{"compound": "BiSe", "space_group": "P21/c", "method": "GFN1-xTB (tight binding)", "remark": "doubtful: it relaxed to a cell whose proportions differ from the given one's by over 8%", "atomic volume [Å^3/atom]": 29.0, "experiment": "BiSe (Fm-3m): volume = 26.87 Å³/atom (diffraction)"}
{"compound": "MoSe4W", "space_group": "Pmma, No. 51", "system": "under biaxial strain of +1% in the (100) plane", "method": "GFN1-xTB (tight binding)", "atomic volume [Å^3/atom]": 19.7}
{"compound": "Zr6FeTe2", "space_group": "P-62m", "system": "-3% biaxial strain in the (0001) plane", "method": "PET-OMat-S (machine-learned potential)", "atomic volume [Å^3/atom]": 20.8}
{"compound": "Al2NV3", "space_group": "P4132, No. 213", "system": "under biaxial strain of +2% in the (001) plane", "method": "r2SCAN meta-GGA", "atomic volume [Å^3/atom]": 12.3}
{"compound": "ZrTi3Si2Ge2", "space_group": "Pm", "method": "r2SCAN meta-GGA", "atomic volume [Å^3/atom]": 16.1}
{"compound": "AlMo6Si", "space_group": "Pm-3, No. 200", "method": "PET-MAD-S 1.6 (machine-learned potential)", "atomic volume [Å^3/atom]": 14.9}
{"compound": "TaNbSb2", "space_group": "C2", "method": "PET-OMat-S+D3(BJ) (machine-learned potential)", "atomic volume [Å^3/atom]": 20.8}
{"compound": "MoN2W", "space_group": "Pmm2, No. 25", "system": "uniaxial [100] strain of -2%", "method": "r2SCAN meta-GGA", "atomic volume [Å^3/atom]": 10.1}
{"compound": "N3VW2", "space_group": "R32, No. 155", "method": "DFT-LDA", "atomic volume [Å^3/atom]": 9.4}
{"compound": "MnN2Si", "space_group": "Pna21, No. 33", "system": "alternating spin-up and spin-down (001) planes", "method": "DFT (PBEsol)", "atomic volume [Å^3/atom]": 10.5, "experiment": "MnN2Si (Pna21): volume = 10.89 Å³/atom (diffraction)"}
{"compound": "Ag2AuSn3", "space_group": "Fmm2, No. 42", "system": "uniaxial [100] strain of -2%", "method": "DFT (PBEsol)", "atomic volume [Å^3/atom]": 21.0}
{"compound": "Al2As3In4P3", "space_group": "Pmm2, No. 25", "system": "under biaxial strain of -1% in the (001) plane", "method": "DFT (PBEsol)", "atomic volume [Å^3/atom]": 24.7}
{"compound": "AgW", "space_group": "Cmmm, No. 65", "system": "under 2.5 GPa", "method": "EAM (force field)", "atomic volume [Å^3/atom]": 16.8}
{"compound": "Li2NbO6V", "space_group": "Amm2, No. 38", "method": "SevenNet-0 (machine-learned potential)", "atomic volume [Å^3/atom]": 13.8}
{"compound": "O5TaV", "space_group": "I4mm, No. 107", "method": "DFT (PBEsol)", "atomic volume [Å^3/atom]": 17.0, "experiment": "O5TaV (Pnma): volume = 16.19 Å³/atom (diffraction)"}
{"compound": "NbO8Si2Y", "space_group": "I-4, No. 82", "system": "under biaxial strain of -0.75% in the (100) plane", "method": "SevenNet-0+D3(BJ) (machine-learned potential)", "atomic volume [Å^3/atom]": 10.0}
{"compound": "Nb2S8SnZr", "space_group": "P3m1, No. 156", "system": "under biaxial strain of -1.6% in the (0001) plane", "method": "GFN1-xTB (tight binding)", "remark": "doubtful: it relaxed to a cell whose proportions differ from the given one's by over 8%", "atomic volume [Å^3/atom]": 17.3}
{"compound": "Co2NiSi6", "space_group": "I4/mmm, No. 139", "system": "under biaxial strain of +1% in the (100) plane", "method": "DFT (PBE)", "atomic volume [Å^3/atom]": 13.1}
{"compound": "GeSi5N8", "space_group": "Pm", "system": "-1.6% uniaxial strain along [100]", "method": "CHGNet 0.3.0 (machine-learned potential)", "atomic volume [Å^3/atom]": 10.9}
{"compound": "CuNi3", "space_group": "P-6m2, No. 187", "method": "DFT (PBEsol)", "atomic volume [Å^3/atom]": 10.6}
{"compound": "SiGa", "space_group": "I-4m2", "method": "r²SCAN+rVV10", "atomic volume [Å^3/atom]": 16.7}
{"compound": "GaPb", "space_group": "I-4m2, No. 119", "method": "DFT (PBE)", "atomic volume [Å^3/atom]": 26.7}
{"compound": "WC-type NNb", "space_group": "P-6m2, No. 187", "system": "under 5 GPa", "method": "r2SCAN meta-GGA", "atomic volume [Å^3/atom]": 10.7, "experiment": "NNb (P-6m2) at ambient pressure: volume = 10.44 Å³/atom (diffraction)"}
{"compound": "ferroelectric LiNbO3", "system": "uniaxial [1-100] strain of -1%", "method": "r2SCAN meta-GGA", "atomic volume [Å^3/atom]": 10.5, "experiment": "unstrained LiNbO3 (R3c): volume = 10.62 Å³/atom (293 K, diffraction)"}
{"compound": "BiNaSeTe", "space_group": "P3m1, No. 156", "system": "P3m1 atomic arrangement with 67% mixed pairs", "method": "PBE+D3", "atomic volume [Å^3/atom]": 38.6}
{"compound": "As5O9Rb3", "space_group": "P31m, No. 157", "method": "SevenNet-l3i5 (machine-learned potential)", "atomic volume [Å^3/atom]": 22.0}
{"compound": "GaAl3N4", "space_group": "P-4m2", "method": "BLYP", "atomic volume [Å^3/atom]": 11.3}
{"compound": "rock salt MgSe", "space_group": "Fm-3m, No. 225", "method": "DFT-LDA", "atomic volume [Å^3/atom]": 20.2}
{"compound": "AuAg3", "space_group": "Pmmn", "system": "-2.4% uniaxial strain along [010]", "method": "EAM (force field)", "atomic volume [Å^3/atom]": 16.7}
{"compound": "FeH2Ti", "space_group": "Pmma, No. 51", "method": "MACE-MPA-0 (machine-learned potential)", "atomic volume [Å^3/atom]": 7.7, "experiment": "FeH2Ti (P2/m): volume = 7.78 Å³/atom (diffraction)"}
{"compound": "cubic K3Sb", "system": "under 1 GPa", "method": "r2SCAN meta-GGA", "atomic volume [Å^3/atom]": 35.7, "experiment": "K3Sb (Fm-3m) at ambient pressure: volume = 38.29 Å³/atom (diffraction)"}
{"compound": "RuNbO4", "space_group": "Cmmm", "method": "DFT (PBEsol)", "atomic volume [Å^3/atom]": 11.0}